With DFT (r2SCAN), we obtain for Na₂NbO₃F (I4mm, tetragonal) a crystal density of 3.681 g/cm³, an average distance from each atom to its closest neighbor of 2.027 Å, a cell length a of 3.914 Å, a length of lattice vector c of 12.12 Å and an average of the 9 shortest interatomic distances from the Na site of 2.672 Å. With DFT-PBEsol, we obtain for RhPt₂Cu (Pmmm, orthorhombic) a crystal density of 16.71 g/cm³, an average distance from each atom to its closest neighbor of 2.673 Å, a cell length a of 2.712 Å, a lattice parameter b of 3.796 Å, a length of lattice vector c of 5.371 Å and an average of the 12 shortest interatomic distances from the Rh site of 2.698 Å. Calculations on NiSc₂S₄ (C2/m, monoclinic) with rVV10 (remark: not the ground state) yield a crystal density of 3.361 g/cm³, an average distance from each atom to its closest neighbor of 2.484 Å, a cell length a of 6.382 Å, a lattice parameter b of 3.687 Å, a length of lattice vector c of 11.82 Å and a ∠(a, c) of the conventional cell of 100.4 deg. With DFT-PBEsol, we obtain for La3Ge (I4/mmm) a crystal density of 7.372 g/cm³, an average distance from each atom to its closest neighbor of 3.340 Å, a cell length a of 4.724 Å, a length of lattice vector c of 9.878 Å and an average of the 12 shortest interatomic distances from the Ge site of 3.392 Å. Calculations on CaCdLaAg (P4mm, tetragonal) with DFT (r2SCAN) yield a crystal density of 5.978 g/cm³, an average distance from each atom to its closest neighbor of 3.265 Å, a cell length a of 3.767 Å, a length of lattice vector c of 7.815 Å and an average of the 14 shortest interatomic distances from the Cd site of 3.550 Å. Calculations on SrMgPO₄F (C2/c, monoclinic) with DFT (r2SCAN) yield a crystal density of 3.845 g/cm³, an average distance from each atom to its closest neighbor of 1.734 Å, a cell length a of 6.671 Å, a lattice parameter b of 8.993 Å, a length of lattice vector c of 7.005 Å and a ∠(a, c) of the conventional cell of 111.8 deg. With DFT (r2SCAN), we obtain for Mg₂BeBN₃ (P6₃/mmc, hexagonal) a crystal density of 2.435 g/cm³, an average distance from each atom to its closest neighbor of 1.677 Å, a cell length a of 3.228 Å, a length of lattice vector c of 16.70 Å and an average of the 3 shortest interatomic distances from the Be site of 1.863 Å. Calculations on Si₄S₇O (P1, triclinic) with DFT-PBEsol yield a crystal density of 2.340 g/cm³, an average distance from each atom to its closest neighbor of 2.002 Å, a cell length a of 5.647 Å, a lattice parameter b of 5.663 Å and a length of lattice vector c of 7.842 Å. Calculations on Ta₄TiCN₄ (P3m1, trigonal) with DFT (r2SCAN) yield a crystal density of 12.98 g/cm³, an average distance from each atom to its closest neighbor of 2.201 Å, a cell length a of 2.953 Å, a length of lattice vector c of 14.23 Å and an average of the 6 shortest interatomic distances from the Ti site of 2.211 Å. With DFT (r2SCAN), we obtain for Ti₃InC₂ (P6₃/mmc, hexagonal) a crystal density of 5.843 g/cm³, an average distance from each atom to its closest neighbor of 2.260 Å, a cell length a of 3.118 Å, a length of lattice vector c of 19.07 Å and an average of the 12 shortest interatomic distances from the In site of 3.074 Å. With DFT (r2SCAN), we obtain for Mg₂Cu₆C (Fm3̄m, cubic) a crystal density of 6.613 g/cm³, an average distance from each atom to its closest neighbor of 2.130 Å, a cell length a of 7.628 Å and an average first-shell bond length around the Cu site of 1.968 Å. Calculations on half-Heusler ZrNiGe (+3% biaxial strain in the (001) plane) with DFT (r2SCAN) yield a crystal density of 7.068 g/cm³, an average distance from each atom to its closest neighbor of 2.572 Å, a min. Ni–1NN distance of 2.572 Å, a longest Ni–neighbour distance in the first coordination sphere of 2.572 Å and a strain along the (001) plane normal of -1.831 %. Calculations on tetragonal zircon BiVO₄ (I4₁/amd, tetragonal) with DFT-PBEsol yield a crystal density of 6.297 g/cm³, an average distance from each atom to its closest neighbor of 1.825 Å, a cell length a of 7.304 Å, a length of lattice vector c of 6.405 Å and an average of the 8 shortest interatomic distances from the Bi site of 2.439 Å. When BiVO4 (I41/amd) is measured, the density is 6.25 g/cm³ (dreyerite, X-ray) and a = 7.303 Å (dreyerite, zircon type, single crystal, X-ray diffraction). Calculations on Fe₅Pt (Cmmm, orthorhombic) with DFT (r2SCAN) yield a crystal density of 10.46 g/cm³, an average distance from each atom to its closest neighbor of 2.508 Å, a cell length a of 4.122 Å, a lattice parameter b of 8.874 Å, a length of lattice vector c of 4.116 Å and an average of the 8 shortest interatomic distances from the Pt site of 2.558 Å. With DFT (r2SCAN), we obtain for RbLiMgS2 (I-4m2) a crystal density of 2.582 g/cm³, an average distance from each atom to its closest neighbor of 2.678 Å, a cell length a of 4.128 Å, a length of lattice vector c of 13.65 Å and an average of the 20 shortest interatomic distances from the Rb site of 3.858 Å. Calculations on EuCu₂Sn₂ (C2/m, monoclinic) with DFT-PBEsol yield a crystal density of 8.242 g/cm³, an average distance from each atom to its closest neighbor of 2.674 Å, a cell length a of 11.01 Å, a lattice parameter b of 4.241 Å, a length of lattice vector c of 4.722 Å and a ∠(a, c) of the conventional cell of 109.3 deg. Experimentally, it has a = 11.1, b = 4.307, c = 4.824 Å (powder diffraction, on the paper's own axes). Calculations on Hf₂ZrS₂TeSe₃ (Cm, monoclinic) with r²SCAN+D3(BJ) yield a crystal density of 6.278 g/cm³, an average distance from each atom to its closest neighbor of 2.631 Å, a cell length a of 14.24 Å, a lattice parameter b of 3.761 Å, a length of lattice vector c of 9.052 Å and a ∠(a, c) of the conventional cell of 106.9 deg. With DFT-PBEsol, we obtain for Ti₃NbPd₈ (C2/m, monoclinic) a crystal density of 10.04 g/cm³, an average distance from each atom to its closest neighbor of 2.680 Å, a cell length a of 9.670 Å, a lattice parameter b of 8.454 Å, a length of lattice vector c of 4.645 Å and a ∠(a, c) of the conventional cell of 108.7 deg. With DFT (r2SCAN), we obtain for Mn3Pb (P63/mmc) a crystal density of 8.491 g/cm³, an average distance from each atom to its closest neighbor of 2.861 Å, a cell length a of 5.999 Å, a length of lattice vector c of 4.669 Å and an average of the 10 shortest interatomic distances from the Mn site of 2.898 Å. Calculations on CoNiAg (I4mm, tetragonal) with DFT (r2SCAN) yield a crystal density of 9.625 g/cm³, an average distance from each atom to its closest neighbor of 2.476 Å, a cell length a of 2.660 Å, a length of lattice vector c of 11.00 Å and an average of the 12 shortest interatomic distances from the Ag site of 2.725 Å. Calculations on NaLiHgSiSe₄ (I4̄, tetragonal) with DFT (r2SCAN) yield a crystal density of 4.566 g/cm³, an average distance from each atom to its closest neighbor of 2.432 Å, a cell length a of 5.812 Å, a length of lattice vector c of 12.37 Å, an average distance d_avg from Li to the 4 nearest atoms of 2.567 Å and an average distance d_avg from Na to the 4 nearest atoms of 2.777 Å. With DFT (r2SCAN), we obtain for Zr4CuGa (I422) a crystal density of 7.027 g/cm³, an average distance from each atom to its closest neighbor of 2.752 Å, a cell length a of 6.894 Å, a length of lattice vector c of 4.953 Å and an average of the 2 shortest interatomic distances from the Cu site of 2.477 Å. With DFT-PBEsol, we obtain for Zr2NiIn (P4/mmm) a crystal density of 8.002 g/cm³, an average distance from each atom to its closest neighbor of 2.818 Å, a cell length a of 3.043 Å, a length of lattice vector c of 7.975 Å and an average of the 8 shortest interatomic distances from the Ni site of 2.743 Å. With DFT (r2SCAN), we obtain for Ti3C (Cmcm) a crystal density of 4.843 g/cm³, an average distance from each atom to its closest neighbor of 2.234 Å, a cell length a of 3.053 Å, a lattice parameter b of 9.781 Å, a length of lattice vector c of 7.148 Å and an average first-shell bond length around the Ti site of 2.711 Å. Calculations on Nb₅VC₆ (P3̄m1, trigonal) with DFT (r2SCAN) yield a crystal density of 7.473 g/cm³, an average distance from each atom to its closest neighbor of 2.207 Å, a cell length a of 3.138 Å, a length of lattice vector c of 15.31 Å and an average of the 6 shortest interatomic distances from the Nb site of 2.231 Å. With DFT (r2SCAN), we obtain for ordered Mg₀.₅Zn₀.₅Hf (P4mm, tetragonal) a crystal density of 9.292 g/cm³, an average distance from each atom to its closest neighbor of 2.889 Å, a cell length a of 3.155 Å, a length of lattice vector c of 8.018 Å and an average first-shell bond length around the Hf site of 3.118 Å. Calculations on MgSnPBi (I2₁2₁2₁, orthorhombic) with DFT (r2SCAN) yield a crystal density of 5.243 g/cm³, an average distance from each atom to its closest neighbor of 2.642 Å, a cell length a of 6.071 Å, a lattice parameter b of 6.376 Å, a length of lattice vector c of 12.54 Å and an average of the 4 shortest interatomic distances from the Bi site of 2.867 Å. With hybrid DFT (HSE06), we obtain for Cs2KRbPt2C4 (Cm) a crystal density of 4.967 g/cm³, an average distance from each atom to its closest neighbor of 2.192 Å, a cell length a of 14.17 Å, a lattice parameter b of 5.534 Å, a length of lattice vector c of 9.587 Å and a ∠(a, c) of the conventional cell of 132.6 deg. Calculations on half-Heusler LiAlSn (F-43m) with DFT (r2SCAN) yield a crystal density of 3.863 g/cm³, an average distance from each atom to its closest neighbor of 2.772 Å, a cell length a of 6.402 Å and an average of the 8 shortest interatomic distances from the Sn site of 2.772 Å. Calculations on TaSi (P2₁3, cubic) with DFT (r2SCAN) yield a crystal density of 11.00 g/cm³, an average distance from each atom to its closest neighbor of 2.543 Å, a cell length a of 5.016 Å and an average of the 13 shortest interatomic distances from the Ta site of 2.870 Å. With DFT (r2SCAN), we obtain for InGaScP₃ (P6₃mc, hexagonal) a crystal density of 3.701 g/cm³, an average distance from each atom to its closest neighbor of 2.464 Å, a cell length a of 4.065 Å, a length of lattice vector c of 20.21 Å and an average of the 4 shortest interatomic distances from the Sc site of 2.543 Å. With DFT-PBEsol, we obtain for CaAs₂O₆ (P3̄1m, trigonal) a crystal density of 4.544 g/cm³, an average distance from each atom to its closest neighbor of 1.909 Å, a cell length a of 4.870 Å, a length of lattice vector c of 5.086 Å and an average of the 6 shortest interatomic distances from the Ca site of 2.369 Å. Measurements on it find a = 4.83, c = 5.08 Å (PbSb2O6 type).